Simulation summary

[HSE06] ThAl4C4 (P-3m1): calculated band-gap energy = 0.34 eV
[HSE06] Cd4AuAl(BF4)4F12 (P-1): calculated band-gap energy = 3.34 eV
[r²SCAN] CaPbMg7Si7F48 (R3): calculated band-gap energy = 4.83 eV
[HSE06] Mg7O6(OH)F (P-3m1): calculated band-gap energy = 6.45 eV
[r2SCAN0] BeAl15Hf7O36(AsO4) (P1): calculated band-gap energy = 6.55 eV
[HSE06] AgTcO4 (I41/amd): calculated band-gap energy = 3.31 eV
[r²SCAN] Nb5Re3 (Im-3m): calculated band-gap energy = 0.00 eV
[HSE06] KAlGeO4 (P21): calculated band-gap energy = 4.91 eV
[r2SCAN+U] NiFe2O4 (P4122): calculated band-gap energy = 2.07 eV
[HSE06+D3] CaIn(OH)S2 (P-3m1): calculated band-gap energy = 2.92 eV
[r2SCAN+rVV10] KBaBi(BO3)2 (C2/m): calculated band-gap energy = 3.47 eV
[HSE06] ZnMoN2 (R3m): calculated band-gap energy = 1.12 eV
[r²SCAN] SrLaCo2N2 (P42/nnm): calculated band-gap energy = 0.00 eV
[HSE06] Mg6ZnAlSbTe7 (Pma2): calculated band-gap energy = 2.62 eV
[HSE06] NaLiCaI4 (Pnma): calculated band-gap energy = 4.99 eV
[HSE06] ZnBe8(SeO5)(SeO4)8 (P1): calculated band-gap energy = 4.73 eV
[DD-r2SCANH with spin-orbit coupling] Rb2LiInF6 (Fm-3m): calculated band-gap energy = 11.31 eV
[HSE06] LaRhSe3 (Pnma): calculated band-gap energy = 0.72 eV
[HSE06] LiHgGaS3 (Cc): calculated band-gap energy = 2.82 eV
[HSE06] PdTiF8 (C2): calculated band-gap energy = 3.52 eV
[r²SCAN] TlGdSe2 (Fd-3m): calculated band-gap energy = 1.46 eV
[HSE06] Gd8Bi2O15 (P-3m1): calculated band-gap energy = 3.48 eV
[r2SCANh] Ag16UHfTa14O48 (R3): calculated band-gap energy = 2.62 eV
[HSE06] CaMg2N2 (P-3m1): calculated band-gap energy = 3.30 eV [expt.: band gap = 3.2 eV (trigonal P-3m1, powder, 300 K, diffuse reflectance)]
[HSE06] MgZnHfO4 (P4122): calculated band-gap energy = 5.28 eV
[r²SCAN] Mn2Ni3Al5 (C2/m): calculated band-gap energy = 0.00 eV
[HSE06] NiMo4S8 (P63mc): calculated band-gap energy = 0.63 eV
[optB88-vdW] BaMgBiI (P-3m1): calculated band-gap energy = 1.20 eV
[r2SCAN+rVV10] TlInSe2 (R-3m): calculated band-gap energy = 0.22 eV [expt.: TlInSe2 (I4/mcm): band gap = 1.22 eV (single crystal, 300 K, indirect)]
[DD-r2SCANH with spin-orbit coupling] ZrTaRu2SbTe (P-4m2): calculated band-gap energy = 0.81 eV
[r2SCANh] TlBi7Ga15IrO36 (P1): calculated band-gap energy = 1.23 eV
[HSE06] BeGaAlO4 (Pnma): calculated band-gap energy = 6.52 eV